- B$_{3}$N$_{2}$As [R32, no. 155], on the lattice of B3N2P: r2SCAN+rVV10 calculated electronic band gap 1.40 eV
- Hf$_{2}$GaC [R$\bar{3}$m, no. 166]: HISS mean atomic volume 16.1 Å3/atom
- Cd$_{4}$SnSiO$_{8}$ [F$\bar{4}$3m, no. 216]: DD-r2SCANH calculated E$_{g}$^dir 3.113 eV
- KGaS$_{2}$ [I4/mcm, no. 140]: PET-MAD-S 1.6 (machine-learned potential) mean atomic volume 23.2 Å3/atom
- Sc$_{2}$CdO$_{4}$ [R3m, no. 160]: DFT-PBEsol (remark: without LO-TO splitting) highest Γ-point phonon frequency 607 cm^-1
- TiCo$_{2}$Al$_{2}$ [I4/mmm, no. 139]: DFT-HSE06 (remark: doubtful: it relaxed to a cell whose proportions differ from the given one's by over 8%) mean atomic volume 13.9 Å3/atom
- ZnCdSn$_{2}$P$_{2}$As$_{2}$ [C2, no. 5], +3% uniaxial strain along [001], other dimensions held: DFT-PBEsol (remark: without LO-TO splitting) highest Γ-point phonon frequency 310 cm^-1
- SnZn4S5 [Imm2]: DFT-PBEsol reciprocal of the direction-averaged inverse hole effective mass 1.556 m_0
- PbZnTe$_{2}$ [P3m1, no. 156]: r2SCAN+rVV10 (remark: without LO-TO splitting) highest Γ-point phonon frequency 214 cm^-1
- Hf$_{2}$ZrSe$_{5}$S [Cm, no. 8]: DFT-r2SCAN (remark: doubtful) low-frequency dielectric constant 36.8
- Al5Ge3 [P1], on the lattice of Si5Ge3: DFT-HSE06 calculated electronic band gap 0.00 eV
- Cu$_{3}$TaSSe$_{3}$ [R3m, no. 160]: DFT-PBEsol (remark: without LO-TO splitting) highest Γ-point phonon frequency 402 cm^-1
- Au$_{2}$InAlS$_{2}$Se$_{2}$ [C2, no. 5]: DFT-r2SCAN mean atomic volume 24.9 Å3/atom
- FrSrF$_{3}$ [Pm$\bar{3}$m, no. 221]: DFT-HSE06 calculated electronic band gap 8.03 eV
- KSrTi$_{2}$O$_{6}$ [P4/mmm, no. 123]: DFT-HSE06 average DOS within approximately ±0.2 eV of the Fermi level 0.363 states/eV per atom
- Zn$_{2}$SnO$_{4}$ [I4$_{1}$/amd, no. 141], at 9 GPa: r2SCAN+D3(BJ)-ATM (remark: without LO-TO splitting) highest Γ-point phonon frequency 719 cm^-1 [experimental value: Zn2SnO4 (inverse spinel, Fd-3m) at ambient pressure: highest zone-centre phonon = 667 cm⁻¹ (ceramic, 300 K, Raman spectroscopy)]
- Na$_{2}$CdI$_{4}$ [I$\bar{4}$2m, no. 121]: BEEF-vdW (remark: doubtful: it relaxed to a cell whose proportions differ from the given one's by over 8%) softest optical mode frequency at q = 0 (negative if unstable) -45.40 cm^-1
- SrPbAlTaO$_{6}$ [F$\bar{4}$3m, no. 216]: vdW-DF2 B$_{0}$ 161 GPa
- ZrAlB$_{4}$ [Pmmm, no. 47], 1 + 1 superlattice: HISS mean atomic volume 9.2 Å3/atom
- Cu$_{3}$Sn$_{2}$ [C2/m, no. 12]: WC (remark: doubtful: it includes the strain energy of another functional's geometry) E$_{f}$ 0.16 eV atom⁻¹
- Rb$_{2}$BeO$_{2}$ [I4/mmm, no. 139]: DFT-HSE06 density 3.316 g/cm3, average nearest-neighbor distance 1.988 angstrom, lattice parameter a 4.142 angstrom, unit-cell parameter c 12.38 angstrom, ⟨d$_{NN}$⟩ (Rb site, 5-fold coordination) 2.944 angstrom
- MgNiSc$_{2}$ [P4/mmm, no. 123]: PET-OMAD-S (machine-learned potential) (remark: doubtful: the cell and its end members may not have kept one structure) MgSc–NiSc mixing energy (Pm$\bar{3}$m endmembers as reference) 122.8 meV/atom
- CuC$_{2}$N$_{3}$ [Cmcm, no. 63], +1% biaxial strain in the (001) plane: r2SCAN+D3(BJ) strain energy per atom 0.247 meV/atom, ⟨σ$_{∥}$⟩ (tension positive) 0.300 GPa
- Ta2Nb7 [C2/m], -2% biaxial strain in the (100) plane: DFT-r2SCAN (remark: without LO-TO splitting) highest Γ-point phonon frequency 203 cm^-1
- FrRbAg2Te2 [P-3m1]: DFT-r2SCAN reciprocal of the direction-averaged inverse hole effective mass 0.180 m_0
- Sc$_{4}$SSe$_{5}$ [C2/m, no. 12]: DFT-HSE06 (remark: doubtful) calculated electronic band gap 0.41 eV
- NS$_{2}$O [P$\bar{1}$, no. 2], at 8 GPa: HSE06+D3(BJ) softest optical mode frequency at q = 0 (negative if unstable) 49.31 cm^-1
- K$_{2}$Na$_{2}$TiTe$_{4}$ [C222, no. 21]: TM (remark: doubtful) average electron effective mass 3.06 m_0
- HfZrO$_{4}$ [Pmn2$_{1}$, no. 31], -1.5% uniaxial strain along [100]: rev-vdW-DF2 calculated electronic band gap 2.96 eV
- TlGe$_{2}$Sb [I$\bar{4}$2d, no. 122]: DFT-r2SCAN E$_{f}$ 0.21 eV atom⁻¹
- KNa$_{2}$POS$_{3}$ [Cm, no. 8]: DFT-HSE06 mean atomic volume 22.4 Å3/atom
- BaSrPb2Br8 [P-1]: DFT (LDA) mean atomic volume 34.4 Å3/atom